Computed values

formula	space group	system	theory	remark	result	measured
MoN	P63/mmc	-0.8% biaxial strain in the (0001) plane	r2SCAN meta-GGA	without LO-TO splitting	highest zone-center phonon 612 cm-1	-
W4MoCAs4	P3m1, no. 156	-2.25% biaxial strain in (11-20), no Poisson relaxation	DFT (PBEsol)	-	density of states within about 0.2 eV of the Fermi level 0.423 states/eV per atom; energy relative to the unstrained cell 30.11 meV/atom; mean in-plane stress, positive in tension -15.32 GPa	-
Li4Ag2ZnGe	R3m	-	MACE-MPA-0 (machine-learned potential)	-	volume 15.7 Å³/atom	-
RhCo	R-3m, no. 166	-	DFT (PBE)	-	volume 12.8 Å³/atom	-
RuPtNi2Ge4	Pm, no. 6	-	PET-OMat-S (machine-learned potential)	-	formation energy -0.32 eV/atom	-
WPF	P-6m2, no. 187	-	DFT-LDA	-	density of states within about 0.2 eV of the Fermi level 0.943 states/eV per atom	-
PtBi2	P31m	-	DFT (PBEsol)	-	density of states within about 0.2 eV of the Fermi level 0.414 states/eV per atom	-
Cd3In2GeO8	Cm, no. 8	(001) in-plane biaxial strain of -0.5%	DFT (PBEsol)	-	computed smallest direct gap 0.511 eV	-
WVO4	P2/m, no. 10	+1.5% uniaxial strain parallel to [001]	r2SCAN meta-GGA	-	density of states within about 0.4 eV of the Fermi level 0.336 states/eV per atom; largest spin moment on one atom 1.451 μB	-
PbHgS2	R-3m, no. 166	-	PET-MAD-S 1.6 (machine-learned potential)	-	lowest optical phonon at the zone centre (negative if imaginary) 50.77 cm⁻¹	-
L12-ordered CuAu3	-	-	DFT (PBE)	without LO-TO splitting	highest zone-center phonon 151 cm-1	-
AuCdSn2	P-6m2, no. 187	+1.2% uniaxial strain parallel to [11-20]	DFT (PBE)	-	density of states within about 0.2 eV of the Fermi level 0.469 states/eV per atom; energy relative to the unstrained cell 0.451 meV/atom; uniaxial stress, positive in tension 0.415 GPa	-
Hf2ZrSnO8	P1, no. 1	+2.4% uniaxial deformation along [001], cell otherwise fixed	r2SCAN meta-GGA	doubtful	hole mass (harmonic mean over directions) 1.949 m_e	-
Mo2P3F3	Cmmm, no. 65	pressurized to 3 GPa	DFT (PBE)	-	density of states within about 0.2 eV of the Fermi level 0.388 states/eV per atom	-
YGa2N3	P-3m1, no. 164	-	DFT (PBE)	-	bulk modulus 175 GPa	-
4H-ZnS	-	(0001) in-plane biaxial strain of -1.5%	Stillinger-Weber (force field)	without LO-TO splitting	highest zone-center phonon 481 cm-1	unstrained ZnS (F-43m): highest zone-centre phonon = 278 cm⁻¹ (at 16 K, by Raman scattering)
Ga4Te2SeS	Pm	-	DFT (PBE)	-	volume 29.4 Å³/atom	-
RuPtInSb	Cm, no. 8	-	r2SCAN meta-GGA	-	lattice constant a 12.95 Å; lattice constant b 4.279 Å; lattice constant c 5.598 Å; density 11.46 g/cm³; mean distance to the nearest neighbour 2.690 Å; β of the conventional cell 95.41 °	-
CsCdMnF6	Imma, no. 74	-	r2SCAN meta-GGA	-	magnetic moment 0.00 μB/atom	-
Al3PAsSb	P3m1	-	DFT-LDA	-	elastic constant C33 139.8 GPa; elastic constant C44 32.41 GPa; Poisson's ratio (Hill average) 0.274; Vickers hardness (empirical estimate) 5.662 GPa; longitudinal speed of sound in a polycrystal 5.771 km/s; transverse speed of sound in a polycrystal 3.221 km/s	-
YSc3AlN5	R3m, no. 160	-	MACE-MPA-0 (machine-learned potential)	-	formation energy -1.68 eV/atom	-
C49 TiSi2	Cmcm, no. 63	+2% uniaxial strain parallel to [010]	MACE-MPA-0 (machine-learned potential)	-	volume 14.5 Å³/atom	unstrained TiSi2 (Fddd): volume = 14.14 Å³/atom (diffraction)
ScAlN2	P3m1	at 15 GPa	GW (G₀W₀@PBEsol)	-	computed band gap 3.16 eV	-
antifluorite Na2Se	-	(110) in-plane biaxial strain of -1%	DFT (PBEsol)	without LO-TO splitting	highest zone-center phonon 185 cm-1	-
Mo4S3	R-3m	on the lattice of Mo4Se3	DFT-LDA	-	density of states within about 0.2 eV of the Fermi level 0.534 states/eV per atom	-
Mg2ZnPAs	P3m1, no. 156	-	PET-OMAD-S (machine-learned potential)	-	bulk modulus 65 GPa	-
Cd2AsCl	R3m	+1.6% biaxial strain in the (0001) plane	WC	-	energy relative to the unstrained cell 4.392 meV/atom; mean in-plane stress, positive in tension 1.549 GPa	-
cubic BaTiO3	Pm-3m	+5.4% shear strain between [001] and [110]	MS2	-	energy relative to the unstrained cell 14.99 meV/atom; shear stress 6.995 GPa	-
β-In2Se3	R-3m, no. 166	with the lattice vectors of Sb2Se3	DFT-LDA	-	computed band gap 0.00 eV	unstrained In2Se3 (β, R-3m): band gap = 1.31 eV
CaCu2O4	I41/a, no. 88	(001) in-plane biaxial strain of -4.5%	BLYP+D3	-	electron effective mass 2.32 m_e	-
FePI	Pmn21, no. 31	+2% uniaxial deformation along [010], cell otherwise fixed	DFT (PBEsol)	-	mean distance to the nearest neighbour 2.362 Å	-
layered Li2MnO3	C2/m	+1.6% uniaxial strain along [010]	WC	-	magnetic moment 0.00 μB/atom	-